DFT results

Calculations on As₄S₅ (P2₁) with rVV10 yield a cell volume per atom of 26.0 Å3/atom. In experiments on As4S5 (P21/m), the volume is 25.16 Å³/atom (diffraction).
Calculations on ordered BaSe₀.₂₅S₀.₅Te₀.₂₅ (Pmmm) (+0.5% uniaxial strain along [001]) with N12 yield a cell volume per atom of 35.8 Å3/atom.
With EAM (force field), we obtain for W₃Ta₂Ti (P4/mmm) a cell volume per atom of 16.7 Å3/atom.
With PET-OMAD-S+D3(BJ) (machine-learned potential), we obtain for Bi3S3O2 (I4/mmm) (+1.5% uniaxial strain along [100]) a cell volume per atom of 19.7 Å3/atom. Experimentally, unstrained Bi3S3O2 (I4/mmm) has a volume of 20.31 Å³/atom (diffraction).